With PBE0@PBE, we obtain for Cd5S6Zn (R3) (-2% biaxial strain in the (0001) plane) a calculated band-gap energy of 2.93 eV.
With DFT (PBEsol), we obtain for niobium metal (Im-3m) a DOS within ~0.2 eV of EF of 1.467 states/eV per atom and a Fermi velocity averaged over the Fermi surface of 5.761 10⁵ m/s.
Calculations on t-zirconium oxide (-1.2% biaxial strain in the (001) plane) with rigid-ion Morse (force field) (remark: doubtful; without LO-TO splitting) yield a highest optical phonon frequency at Γ of 751 1/cm. Measurements on unstrained ZrO2 (tetragonal, P42/nmc) find a highest zone-centre phonon of 648 cm⁻¹ (powder, Raman spectroscopy).
Calculations on N2WZr (P4/mmm) with DFT-LDA yield a DOS within ~0.2 eV of EF of 0.512 states/eV per atom.
With DFT (PBEsol), we obtain for AgB2H8K (P3m1) a ρ of 1.926 g cm⁻³, a mean NN distance of 1.390 Å, a cell length a of 4.416 Å, a lattice parameter c of 9.019 Å and a K-site bond length averaged over the 7 nearest neighbours of 2.487 Å.
With DFT (PBE), we obtain for alpha-NaOH (Cmcm) (-4.5% uniaxial strain along [010], other dimensions held) a calculated direct band gap of 3.021 eV.
Calculations on ordered NiGe0.5Si0.5 (P2_1/c) with r2SCAN meta-GGA yield a DOS within ~0.4 eV of EF of 0.293 states/eV per atom.
Calculations on Fe3Ga4V9 (Pm) with DFT (PBE) yield a cell volume per atom of 12.9 Å³/atom.